Simulation summary

According to DFT (LDA), delafossite PdCoO₂ (R3̄m) ((0001) in-plane biaxial strain of +2%, no out-of-plane cell relaxation) has an E_strained − E_unstrained of 11.49 meV/atom and a mean in-plane normal stress in the tension-positive convention of 9.413 GPa.
According to DFT (PBEsol), Ti₅HfCN₅ (P3m1) has an electronic density of states near the Fermi level (within about 0.4 eV) of 0.365 states/eV per atom.
At the PET-OMat-S (machine-learned potential) level, Co3Ni3Sn4S4 (Cm) (+0.8% biaxial strain in the (001) plane) shows a volume of 16.3 Å^3/atom.
According to DFT (r2SCAN), CaCuP (P63/mmc) (+1% biaxial strain in the (0001) plane) has an E_strained − E_unstrained of 2.124 meV/atom and a mean in-plane normal stress in the tension-positive convention of 2.070 GPa.
According to DFT (LDA), rock-salt titanium mononitride (Fm3̄m) (pressurized to 3 GPa) has a computed band-gap energy of 0.00 eV. In the lab, TiN (rock-salt (B1), Fm-3m) at ambient pressure shows a band gap of 0 eV (a metal, no gap).
According to DFT (PBE), Sr₂BiNbO₆ (P4/mmm) has an electronic density of states near the Fermi level (within about 0.2 eV) of 0.131 states/eV per atom.
At the r2SCANh level, AlGaO3 (R3c) shows a computed band-gap energy of 5.63 eV. In experiments on AlGaO3 (alloy, R-3c), the band gap is 6.45 eV (film, XPS energy-loss onset).
According to DFT (PBEsol), Ta₂NbCN₂ (Pm) (+1.5% uniaxial strain parallel to [010]) has a computed band-gap energy of 0.00 eV.
At the PBEsol0 level, rock-salt PbTe (Fm-3m) shows a computed direct band gap of 1.498 eV. When it is measured, the smallest direct gap is 0.32 eV (rocksalt, 300 K).
According to PBEsol+D3(BJ), AlGaZnO4 (R3m) has a minimum optical phonon frequency ω_min at the Γ point (imaginary modes negative) of 102.3 cm⁻¹.
At the SevenNet-0 (machine-learned potential) level, Ba₂OTe (P3m1) shows a volume of 41.5 Å^3/atom. Measurements on Ba2OTe (P4/nmm) find a volume of 31.49 Å³/atom (200 K, diffraction).
According to RPBE, SrSc2Si2 (P4mm) (remark: doubtful: it includes the strain energy of another functional's geometry) has an E_form of -0.34 eV atom⁻¹.
According to DFT (PBE), Ag2Se (I4/mmm) (+0.5% biaxial strain in the (001) plane) has a volume of 22.3 Å^3/atom. In the lab, unstrained Ag2Se (P212121) shows a volume of 19.80 Å³/atom (diffraction).
At the DFT (PBEsol) level, LiCdAuSn (F4̄3m) shows an electronic density of states near the Fermi level (within about 0.2 eV) of 0.251 states/eV per atom, a Fermi-surface average of v_F of 10.19 10⁵ m/s, an isotropic shear modulus μ (Hill approximation) of 10.70 GPa, a VRH-averaged elastic modulus E of 30.60 GPa, a C11 of 74.66 GPa and a C12 of 72.37 GPa.
According to PET-OMat-S (machine-learned potential), MgHgS₂ (P4̄m2) has an E_form of -0.77 eV atom⁻¹.
At the DFT (r2SCAN) level, ScInN₂ (R3̄m) shows a m_e* of 0.73 m₀.
At the DFT (LDA) level, ZrNbN2 (I41/amd) (+3% biaxial strain in the (001) plane, other dimensions held) shows a computed band-gap energy of 0.00 eV.
At the DFT (PBEsol) level, Sn2Zn3O5 (Imm2) shows a hole eff. mass (directional harmonic avg.) of 0.917 m₀.
At the SevenNet-0 (machine-learned potential) level, beta-manganese pyrovanadate (+1.5% uniaxial strain parallel to [100]) shows a volume of 13.5 Å^3/atom. In the lab, unstrained Mn2V2O7 (C2/m) shows a volume of 12.85 Å³/atom (diffraction).
At the DFT (LDA) level, Ti₃Ni₃GeSi₂ (P6̄2m) (pressurized to 12 GPa) shows an electronic density of states near the Fermi level (within about 0.2 eV) of 0.585 states/eV per atom.
At the DFT (PBE) level, Co₃NiSi₈ (C2/m) ((001) biaxial strain, ε = +0.5%) shows a volume of 13.0 Å^3/atom.
According to DFT (r2SCAN), a nanosheet of Ta₂CTe₂ has a computed band-gap energy of 0.00 eV.
At the MACE-MPA-0 (machine-learned potential) level, Ti2NiZn (P4/mmm) shows a C44 of 44.92 GPa, a VRH Poisson's ratio of 0.378, a polycrystalline longitudinal sound velocity of 5.193 km s⁻¹, an isotropic aggregate V_S of 2.299 km s⁻¹ and a Debye temperature (elastic) of 316.4 K.
According to PET-MAD-S 1.6 (machine-learned potential), Co₄Hf₄Si₇ (I4/mmm) ((001) biaxial strain, ε = -1%) has a volume of 13.4 Å^3/atom.
According to DFT (PBEsol), sodium (P6₃/mmc) has an electronic density of states near the Fermi level (within about 0.2 eV) of 0.465 states/eV per atom, a Fermi-surface average of v_F of 10.62 10⁵ m/s, an isotropic shear modulus μ (Hill approximation) of 2.49 GPa, a VRH-averaged elastic modulus E of 6.76 GPa, a C11 of 11.99 GPa and a C12 of 8.76 GPa. Experiment gives Na (bcc, Im-3m) a shear modulus of 2.52 GPa and a Young's modulus of 6.8 GPa (298 K).
According to DFT (PBE), cobalt(III) fluoride (R3̄c) ([112̄0], [0001] shear strain component = +1.8%) has a magnetic moment of 0.54 μB/atom.
According to DFT (PBEsol), hexagonal close-packed zinc has a volume of 14.1 Å^3/atom. When it is measured, the volume is 15.21 Å³/atom (diffraction).
According to PBE+D3(BJ)-ATM+SOC, NaNbO3 (R3m) (-0.75% biaxial strain in the (0001) plane) has a volume of 12.4 Å^3/atom. In the lab, unstrained NaNbO3 (Pbcm) shows a volume of 11.89 Å³/atom (diffraction).
According to DFT (PBEsol), Hf₄PtSi₃ (Pm) ((001) biaxial strain, ε = +1.5%) has an electronic density of states near the Fermi level (within about 0.2 eV) of 0.593 states/eV per atom.
At the SevenNet-l3i5 (machine-learned potential) level, a nanosheet of silver difluoride shows an E_form of -1.14 eV atom⁻¹.
At the rigid-ion Morse (force field) level, MgZn₇O₈ (R3m) ((101̄0) biaxial strain, ε = -0.5%) shows a volume of 11.7 Å^3/atom.
At the DFT (PBE) level, In₂Ga₂NAs₃ (R3m) shows an E_form of -0.09 eV atom⁻¹.